Simulation summary

orthorhombic ZnCdGeO4 in #74 / SevenNet-0 (machine-learned potential) / incompressibility 132 GPa
cubic SnHf3 in #225 / r2SCAN / average DOS within approximately ±0.2 eV of the Fermi level 1.475 states/eV per atom / ⟨vF⟩ 2.267 10⁵ m/s
hexagonal boron monophosphide in #187 / GFN1-xTB (tight binding) (remark: doubtful) / electron effective mass m* 0.73 m_e; vs experiment: BP (zincblende, F-43m): electron mass = 0.67 m_e (300 K)
Ge3Si in P-6m2, +2% uniaxial strain along [0001] / LDA / softest optical mode frequency at q = 0 (negative if unstable) 54.66 cm⁻¹
α-quartz germanium(IV) oxide in #154 / RPBE / calculated Eg (direct) 3.136 eV; vs experiment: band gap = 6.6 eV (hexagonal, quartz type)
BiSbSe3, free-standing 2D crystal, in-plane εxx = εyy = +1.2% / WC / ionization potential (IP) 5.61 eV
cubic SnAl3 in #223 / PBEsol / formation energy 0.20 eV/atom
orthorhombic TiHfPbSrO6 in #25, uniaxial [100] strain of -2.4% / PBEsol / longest Sr–neighbour distance in the first coordination sphere 3.135 Å / strain averaged over the two transverse directions 0.800 %
1T-titanium(IV) selenide, biaxial ε∥ = +1%, (0001) plane / PBE+D3(BJ) / average DOS within approximately ±0.2 eV of the Fermi level 0.310 states/eV per atom / ⟨vF⟩ 3.966 10⁵ m/s / E_strained − E_unstrained 1.384 meV/atom / average in-plane stress (tensile positive) 1.332 GPa
trigonal GaIn2N3 in #164, +2.25% (10-10) biaxial strain, out-of-plane dimension fixed / PET-OMAD-S (machine-learned potential) (remark: without LO-TO splitting) / highest Γ-point phonon frequency 504 cm⁻¹
Ga2B3P5 in Imm2, -2.4% uniaxial strain along [001] / PBEsol (remark: doubtful) / mh* (harmonic average over directions) 0.274 m_e
Pd3Bi2CuSn2 in Pmm2 / PBEsol / mean atomic volume 20.7 Å³ per atom
trigonal Mg3S2Te in #156 / LDA / C13 34.63 GPa / C33 86.12 GPa / C44 11.99 GPa / Poisson's ratio (Voigt–Reuss–Hill average) 0.361 / polycrystalline P-wave velocity 4.975 km s⁻¹ / transverse sound velocity vt of the polycrystalline aggregate 2.321 km s⁻¹
rhombohedral Nb3CP2 in #155 / PBEsol (remark: without LO-TO splitting) / highest Γ-point phonon frequency 419 cm⁻¹
CsCl-type iron monosilicide / RPBE (remark: doubtful) / average DOS within approximately ±0.2 eV of the Fermi level 0.203 states/eV per atom
rock-salt RbCl in Fm-3m, at 1.5 GPa / MACE-MPA-0 (machine-learned potential) / mean atomic volume 34.3 Å³ per atom; vs experiment: RbCl (Fm-3m) at ambient pressure: volume = 35.63 Å³/atom (diffraction)
trigonal Ge2Ga2Te5 in #164 / rVV10 (remark: without LO-TO splitting) / highest Γ-point phonon frequency 164 cm⁻¹
Mg2CdPI2Cl in P4/mmm, +2% uniaxial strain along [001] / PET-OMAD-S (machine-learned potential) / E_strained − E_unstrained 2.519 meV/atom / axial stress under uniaxial loading (tensile positive) 1.474 GPa
cubic Ag2Co in #225 / optB88-vdW / ⟨vF⟩ 1.743 10⁵ m/s / spin polarization near the Fermi level -82.32 % / largest local magnetic moment (spin contribution) 1.727 μB
rhombohedral BNT in #146 / r2SCAN / mh* (harmonic average over directions) 2.428 m_e
CdO, sheet, -1.2% biaxial strain in its plane / rSCAN / ionization potential (IP) 4.06 eV
cubic AlPbAuLi in #216 / PBEsol / density 9.131 g/cm3 / average nearest-neighbour interatomic distance 2.958 Å / length of lattice vector a 6.831 Å / Pb-site bond length averaged over the 8 nearest neighbours 2.958 Å
rock-salt scandium(III) nitride in #225, biaxial ε∥ = -1%, (001) plane / PBE / softest optical mode frequency at q = 0 (negative if unstable) 259.5 cm⁻¹
SrZrO3 in P4mm / rigid-ion Morse (force field) / energy relative to the Pm-3m phase 0.00 meV/atom